Simulation summary

1. SnGeO4 [P21/c]: GGA-PBEsol lattice parameter a 4.908 angstrom, unit-cell edge length b 4.911 angstrom, unit-cell edge length c 4.930 angstrom, density ρ 7.149 g/cm^3, average nearest-neighbor distance 1.920 angstrom, lattice angle β of the conventional cell 93.36 °
2. InGa3Al2N6 [R3], +1.5% biaxial strain in the (0001) plane: GGA-PBEsol lattice parameter a 5.656 angstrom, unit-cell edge length c 15.47 angstrom, density ρ 5.371 g/cm^3, average nearest-neighbor distance 1.944 angstrom, smallest first-neighbour distance of gallium 1.959 angstrom, longest Ga bond length in the first coordination shell 2.011 angstrom
3. Ge2N2O [Cmc21], -1% biaxial strain in the (010) plane: GGA-PBE lattice parameter a 9.365 angstrom, unit-cell edge length b 5.872 angstrom, unit-cell edge length c 5.141 angstrom, density ρ 4.447 g/cm^3, average nearest-neighbor distance 1.812 angstrom, smallest first-neighbour distance of oxygen 1.790 angstrom [observed: Ge2N2O (Cmc21): a = 9.312, b = 5.755, c = 5.105 Å (diffraction, on the paper's own axes)]
4. Sc2InGaO6 [R3]: GGA-PBEsol lattice parameter a 5.293 angstrom, unit-cell edge length c 13.98 angstrom, density ρ 5.441 g/cm^3, average nearest-neighbor distance 2.016 angstrom
5. In4GaAl2P7 [R3m], at 2 GPa: GGA-PBEsol lattice parameter a 3.993 angstrom, unit-cell edge length c 68.63 angstrom, density ρ 4.205 g/cm^3, average nearest-neighbor distance 2.404 angstrom, smallest first-neighbour distance of aluminum 2.337 angstrom, longest Al bond length in the first coordination shell 2.406 angstrom
6. Ge7Si5 [P3m1]: GGA-PBEsol lattice parameter a 3.926 angstrom, unit-cell edge length c 19.47 angstrom, density ρ 4.145 g/cm^3, average nearest-neighbor distance 2.404 angstrom
7. FeB-type titanium monosilicide, under uniaxial strain of +1% in the [001] direction: GGA-PBE lattice parameter a 6.517 angstrom, unit-cell edge length b 3.642 angstrom, unit-cell edge length c 5.058 angstrom, density ρ 4.202 g/cm^3, average nearest-neighbor distance 2.497 angstrom, smallest first-neighbour distance of titanium 2.582 angstrom [observed: TiSi (Pnma): a = 6.55, b = 3.64, c = 4.99 Å (published cell of synthetic TiSi, on the paper's own axes); unstrained TiSi (Pnma): density = 4.21 g/cm³ (X-ray)]
8. MgFeO2 [P4/mmm]: GGA-PBEsol lattice parameter a 3.739 angstrom, unit-cell edge length c 2.843 angstrom, density ρ 4.686 g/cm^3, average nearest-neighbor distance 1.989 angstrom
9. RuWO5 [Amm2]: r2SCAN meta-GGA lattice parameter a 3.740 angstrom, unit-cell edge length b 3.911 angstrom, unit-cell edge length c 12.36 angstrom, density ρ 6.702 g/cm^3, average nearest-neighbor distance 1.880 angstrom, smallest first-neighbour distance of ruthenium 1.870 angstrom
10. Li2TaNbO6 [R-3], under biaxial strain of +3% in the (0001) plane: GGA-PBEsol lattice parameter a 5.321 angstrom, unit-cell edge length c 13.44 angstrom, density ρ 5.800 g/cm^3, average nearest-neighbor distance 2.009 angstrom, smallest first-neighbour distance of niobium 1.990 angstrom, longest Nb bond length in the first coordination shell 1.990 angstrom
11. CaPbZrNbO6 [P4mm], at 5 GPa: r2SCAN meta-GGA lattice parameter a 4.035 angstrom, unit-cell edge length c 8.230 angstrom, density ρ 6.537 g/cm^3, average nearest-neighbor distance 2.095 angstrom, mean distance between the calcium site and the 12 closest atoms 2.834 angstrom
12. ScZnAlC2 [P-4m2], at 1.5 GPa: GGA-PBEsol lattice parameter a 3.635 angstrom, unit-cell edge length c 4.921 angstrom, density ρ 4.120 g/cm^3, average nearest-neighbor distance 2.190 angstrom, smallest first-neighbour distance of zinc 2.187 angstrom, longest Zn bond length in the first coordination shell 2.571 angstrom
13. Ca3Ag3PAs2 [P-6]: GGA-PBEsol lattice parameter a 7.037 angstrom, unit-cell edge length c 4.218 angstrom, density ρ 5.735 g/cm^3, average nearest-neighbor distance 2.752 angstrom, smallest first-neighbour distance of calcium 2.927 angstrom, longest Ca bond length in the first coordination shell 3.698 angstrom
14. ScAl2BiO6 [R3]: GGA-PBEsol lattice parameter a 5.224 angstrom, unit-cell edge length c 13.17 angstrom, density ρ 6.462 g/cm^3, average nearest-neighbor distance 1.955 angstrom
15. ScIn2GaO6 [P-6m2], at 2 GPa: GGA-PBE lattice parameter a 3.415 angstrom, unit-cell edge length c 12.36 angstrom, density ρ 5.859 g/cm^3, average nearest-neighbor distance 2.051 angstrom, smallest first-neighbour distance of indium 2.221 angstrom, longest In bond length in the first coordination shell 2.240 angstrom
16. SnGeBi4Se8, 2D sheet: PBE+D3(BJ) lattice parameter a 4.090 angstrom, unit-cell edge length b 7.080 angstrom, average nearest-neighbor distance 2.827 angstrom, vertical height h between the lowest and highest atoms 10.71 angstrom
17. Li2NbBiSe6 [R-3], at 6 GPa: GGA-PBEsol lattice parameter a 6.079 angstrom, unit-cell edge length c 18.68 angstrom, density ρ 6.579 g/cm^3, average nearest-neighbor distance 2.561 angstrom, smallest first-neighbour distance of niobium 2.530 angstrom, longest Nb bond length in the first coordination shell 2.530 angstrom
18. tetragonal barium peroxide: GGA-PBEsol lattice parameter a 3.773 angstrom, unit-cell edge length c 6.752 angstrom, density ρ 5.849 g/cm^3, average nearest-neighbor distance 1.864 angstrom, smallest first-neighbour distance of oxygen 1.478 angstrom, longest O bond length in the first coordination shell 1.478 angstrom [observed: a = 3.79 Å (C11), density = 5.43 g/cm³ (tetragonal)]
19. ZrTiSiGe [Pmmm]: GGA-PBEsol lattice parameter a 3.783 angstrom, unit-cell edge length b 4.619 angstrom, unit-cell edge length c 7.552 angstrom, density ρ 6.036 g/cm^3, average nearest-neighbor distance 2.634 angstrom
20. Sc2AlGaO6 [R-3], at 15 GPa: GGA-PBE lattice parameter a 5.145 angstrom, unit-cell edge length c 12.66 angstrom, density ρ 4.851 g/cm^3, average nearest-neighbor distance 1.906 angstrom
21. C15 CeMg2 [Fd-3m]: GGA-PBEsol lattice parameter a 8.498 angstrom, density ρ 4.086 g/cm^3, average nearest-neighbor distance 3.177 angstrom [observed: a = 8.68 Å (Cu2Mg type (C15), phase listed for 615-750 C), density = 3.907 g/cm³]
22. Mg3Cd5 [P3m1], under uniaxial strain of -1.5% in the [1-100] direction: GGA-PBEsol lattice parameter a 3.119 angstrom, unit-cell edge length c 19.68 angstrom, density ρ 6.273 g/cm^3, average nearest-neighbor distance 3.022 angstrom, smallest first-neighbour distance of cadmium 3.018 angstrom, longest Cd bond length in the first coordination shell 3.183 angstrom
23. HfAu2 [I4/mmm], at 8 GPa: GGA-PBEsol lattice parameter a 3.465 angstrom, unit-cell edge length c 8.570 angstrom, density ρ 18.48 g/cm^3, average nearest-neighbor distance 2.830 angstrom, smallest first-neighbour distance of hafnium 2.842 angstrom, longest Hf bond length in the first coordination shell 2.846 angstrom [observed: HfAu2 (MoSi2 type, I4/mmm) at ambient pressure: a = 3.527, c = 8.663 Å]
24. Li2GaAlGe2 [R3m]: GGA-PBE lattice parameter a 4.274 angstrom, unit-cell edge length c 20.91 angstrom, density ρ 3.852 g/cm^3, average nearest-neighbor distance 2.609 angstrom, smallest first-neighbour distance of aluminum 2.605 angstrom, longest Al bond length in the first coordination shell 2.610 angstrom